Calculated properties

Calculations on a (11-20)-oriented surface of rhombohedral ordered AlP0.75As0.25 [R3m] (slab thickness = 5.9 Å) with PBE+D3(BJ) yield an electron affinity of 5.11 eV.
With LDA, we obtain for a sheet of In4Se3S [Cm] (1 layer) (remark: doubtful) an electron affinity of 4.75 eV.
With HSE06, we obtain for a (11-20)-oriented surface of rhombohedral ordered K0.5Na0.5I [R-3m] (slab thickness = 9.4 Å) an electron affinity of 1.82 eV.
With HSE06@PBE, we obtain for a (001)-oriented surface of monoclinic YGaO3 [C2/m] (slab thickness = 18.1 Å) an electron affinity of 4.65 eV.
Calculations on the (10-10) surface of In5GaP6 [P31m] (18.7 Å film) with HSE06@PBE yield an electron affinity of 3.91 eV.
Calculations on a (0001)-oriented surface of hexagonal diamond silicon [P6_3/mmc] (H-passivated thin film, t = 6.3 Å) with PBE yield an electron affinity of 3.56 eV.
Calculations on a (110)-oriented surface of monoclinic NaBS2 (sodium metathioborate) [P2_1/c] (slab thickness = 8.5 Å) with SCAN yield an electron affinity of 2.93 eV.
With HSE06@PBE, we obtain for a (110)-oriented surface of tetragonal ordered PbS0.5Se0.5 [P4/mmm] (slab thickness = 12.0 Å) an electron affinity of 3.27 eV.
Calculations on a (010)-oriented surface of monoclinic ordered GaAs0.2Sb0.8 [Cm] (slab thickness = 8.5 Å) with PBEsol yield an electron affinity of 4.01 eV.
With r2SCAN, we obtain for a (11-20)-oriented surface of rhombohedral ordered GaP0.4As0.6 [R3m] (slab thickness = 3.9 Å) an electron affinity of 3.61 eV.
With r2SCAN, we obtain for the (001) surface of NaReO4 [I41/a] (5.8 Å film) an electron affinity of 4.31 eV.
Calculations on the (010) surface of ScAlN2 [Pmmn] (10.9 Å film) with PBEsol yield an electron affinity of 3.06 eV.
Calculations on a sheet of orthorhombic GeS [Pnma] (1 layer) with LDA yield an electron affinity of 3.64 eV. Experiment gives GeS (Pnma) an electron affinity of 4.11 eV (photoemission ionisation energy minus band gap).
Calculations on the (11-20) surface of BaAgAs [P63/mmc] (11.4 Å film) with WC yield an electron affinity of 3.21 eV.
Calculations on a (11-20)-oriented surface of 2H-aluminum phosphide (slab thickness = 11.7 Å) with rSCAN yield an electron affinity of 3.91 eV.
With HSE06, we obtain for a (11-20)-oriented surface of hexagonal ordered Na0.75Li0.25S [P-6m2] (slab thickness = 10.8 Å) an electron affinity of 2.57 eV.